DFT results

[an estimate of Ce³⁺'s light (r²SCAN+U ΔSCF and a learned potential's force constants)] CaLu2O4 (Pnma), site: Lu: estimated Stokes shift of Ce³⁺ = 0.32 eV, estimated width of each of Ce³⁺'s two emission bands at 300 K = 241 meV
[an estimate of Ce³⁺'s light (r²SCAN+U ΔSCF and a learned potential's force constants)] BaMg3GeN4 (P-1): estimated Stokes shift of Ce³⁺ = 0.14 eV, estimated width of each of Ce³⁺'s two emission bands at 300 K = 154 meV
[an estimate of Ce³⁺'s light (r²SCAN+U ΔSCF and a learned potential's force constants)] Ba5(BO3)3Br (C2221): estimated Stokes shift of Ce³⁺ = 0.49 eV, estimated width of each of Ce³⁺'s two emission bands at 300 K = 278 meV
[an estimate of Ce³⁺'s light (r²SCAN+U ΔSCF and a learned potential's force constants)] Cs7Ca2H11 (I4/mmm): estimated Stokes shift of Ce³⁺ = 0.24 eV, estimated width of each of Ce³⁺'s two emission bands at 300 K = 277 meV
[an estimate of Ce³⁺'s light (r²SCAN+U ΔSCF and a learned potential's force constants)] Cs2NaGdHF5 (I4mm): estimated Stokes shift of Ce³⁺ = 0.31 eV, estimated width of each of Ce³⁺'s two emission bands at 300 K = 259 meV
[an estimate of Ce³⁺'s light (r²SCAN+U ΔSCF and a learned potential's force constants)] Sr2LaAlO5 (C2): estimated Stokes shift of Ce³⁺ = 0.36 eV, estimated width of each of Ce³⁺'s two emission bands at 300 K = 246 meV
[an estimate of Ce³⁺'s light (r²SCAN+U ΔSCF and a learned potential's force constants)] Ba2Sr3Ca(BO3)4 (P2/m): estimated Stokes shift of Ce³⁺ = 0.49 eV, estimated width of each of Ce³⁺'s two emission bands at 300 K = 297 meV
[an estimate of Ce³⁺'s light (PBEsol ΔSCF and a learned potential's force constants)] GdScO3 (Pnma): estimated Stokes shift of Ce³⁺ = 0.47 eV, estimated width of each of Ce³⁺'s two emission bands at 300 K = 275 meV
[an estimate of Ce³⁺'s light (r²SCAN+U ΔSCF and a learned potential's force constants)] CaAlBO4 (Pnma): estimated Stokes shift of Ce³⁺ = 0.23 eV, estimated width of each of Ce³⁺'s two emission bands at 300 K = 199 meV
[an estimate of Ce³⁺'s light (PBEsol ΔSCF and a learned potential's force constants)] LaGdO3 (P3m1): estimated Stokes shift of Ce³⁺ = 0.23 eV, estimated width of each of Ce³⁺'s two emission bands at 300 K = 199 meV
[an estimate of Ce³⁺'s light (PBEsol ΔSCF and a learned potential's force constants)] Y3Sc2Al3O12 garnet: estimated Stokes shift of Ce³⁺ = 0.24 eV, estimated width of each of Ce³⁺'s two emission bands at 300 K = 210 meV
[an estimate of Ce³⁺'s light (r²SCAN+U ΔSCF and a learned potential's force constants)] beta-Ca2SiO4, site: Ca1: estimated Stokes shift of Ce³⁺ = 0.70 eV, estimated width of each of Ce³⁺'s two emission bands at 300 K = 328 meV